First-principles data

Q: What does HSE06 give for TiSnS4 in P-3m1 (+0.8% biaxial strain in the (0001) plane)?
A: The calculated band gap is 1.0 eV.

Q: What does PBE give for LaAl2B in P6222?
A: The density of states within about 0.4 eV of the Fermi level is 0.483 states/eV per atom.

Task: estimate the SCAN result for FeYAsS in P4/nmm (spins ferromagnetic) (remark: doubtful: it includes the strain energy of another functional's geometry).
Answer: energy of formation -1.1 eV per atom

Task: estimate the PBEsol result for MoW3 in Fm-3m (remark: doubtful).
Answer: mean Fermi velocity 5.408 10⁵ m/s

Q: What does PBEsol give for wurtzite MgTe in P63mc (-1.2% biaxial strain in the (0001) plane)?
A: The volume is 33 Å³ per atom.
Experiment gives unstrained MgTe (P63mc) a volume of 32.42 Å³/atom (diffraction).

Q: What does PBE give for zinc-blende InAs in F-43m (-0.75% uniaxial strain along [111])?
A: The volume is 30 Å³ per atom.
Experiment gives unstrained InAs (F-43m) a volume of 27.79 Å³/atom (diffraction).

Task: estimate the r2SCAN result for CuIn2GeO6 in P-6m2.
Answer: density 6.544 g/cm³, mean distance to the nearest neighbour 1.948 Å, lattice constant a 3.437 Å, lattice constant c 11.46 Å and mean distance from the Cu site to its 5 nearest neighbours 1.976 Å

Task: estimate the HSE06@PBE result for AlGaO3 in R3c (+0.5% uniaxial strain along [0001]).
Answer: calculated smallest direct gap 5.712 eV
When AlGaO3 (alloy, R-3c) is measured, the band gap is 6.45 eV (film, XPS energy-loss onset).

Task: estimate the PBEsol result for W3Mn in Pm-3n (remark: doubtful).
Answer: density of states within about 0.2 eV of the Fermi level 1.017 states/eV per atom

Q: What does MACE-MPA-0 (machine-learned potential) give for IrPdGeSi in Pm (-1.2% biaxial strain in the (100) plane)?
A: The volume is 15 Å³ per atom.

Q: What does r2SCAN give for Ba2HgFeS4 in P4/mmm (+1% biaxial strain in the (110) plane)?
A: The density of states at the Fermi level is 0.244 states/eV per atom, the spin polarisation near the Fermi level is -76.44 % and the largest spin moment on one atom is 2.937 μB.

Q: What does optB88-vdW give for W2VCrN4 in Pmm2 (+2% uniaxial strain along [100], other dimensions held)?
A: The density of states within about 0.4 eV of the Fermi level is 0.558 states/eV per atom.

Q: What does LDA give for LiBe2SiGe in P4/nmm (-0.5% biaxial strain in the (001) plane) (remark: doubtful)?
A: The density of states within about 0.2 eV of the Fermi level is 0.199 states/eV per atom.

Q: What does GFN1-xTB (tight binding) give for SnSi3 in P-4m2?
A: The volume is 24 Å³ per atom.

Task: estimate the rev-vdW-DF2 result for CuAlSe2 in Amm2 (+2% biaxial strain in the (001) plane, other dimensions held).
Answer: density of states within about 0.2 eV of the Fermi level 0.222 states/eV per atom, mean Fermi velocity 7.992 10⁵ m/s, energy relative to the unstrained cell 9.279 meV/atom and mean in-plane stress, positive in tension 3.476 GPa

Task: estimate the PBE result for MgAl2ZrO6 in R32.
Answer: lattice constant a 5.147 Å, lattice constant c 12.65 Å, density 4.558 g/cm³, mean distance to the nearest neighbour 1.924 Å, shortest distance from O to its first shell of neighbours 1.887 Å and longest distance from O to its first shell of neighbours 2.015 Å

Task: estimate the SevenNet-0 (machine-learned potential) result for KScNb2O6 in Amm2.
Answer: lowest optical phonon at the zone centre (negative if imaginary) -30.38 cm⁻¹

Q: What does r2SCAN+D4 give for tetragonal bismuth oxybromide in P4/nmm?
A: The mean electron mass is 0.36 electron masses.

Q: What does rev-vdW-DF2 give for a sheet of Ti2SSe3 (on the lattice of Sn2SSe3)?
A: The electron affinity is 5.4 eV.

Q: What does AM05 give for ScAlO3 (scandium aluminate) in R3c?
A: The mean electron mass is 3.34 electron masses.

Q: What does LDA give for MgCdPI in P3m1 (+1% biaxial strain in the (0001) plane)?
A: The energy relative to the unstrained cell is 1.861 meV/atom and the mean in-plane stress, positive in tension is 1.053 GPa.

Task: estimate the PBEsol result for CaCu3Ti4O12 in Im-3.
Answer: density of states within about 0.4 eV of the Fermi level 0.167 states/eV per atom, spin polarisation near the Fermi level 2.45 % and largest spin moment on one atom 0.536 μB
Experimentally, it has an ordered moment of 1 μB (perovskite-like, powder, for Cu, neutron diffraction).

Task: estimate the MACE-MPA-0 (machine-learned potential) result for LiMn2O3 in C2/c (remark: not the ground state; without LO-TO splitting).
Answer: top optical phonon 459 cm⁻¹

Task: estimate the PBE+U result for Cs2K2Mn3O6 in C2/m.
Answer: lattice constant a 10.81 Å, lattice constant b 6.451 Å, lattice constant c 8.260 Å and β of the conventional cell 90.10 °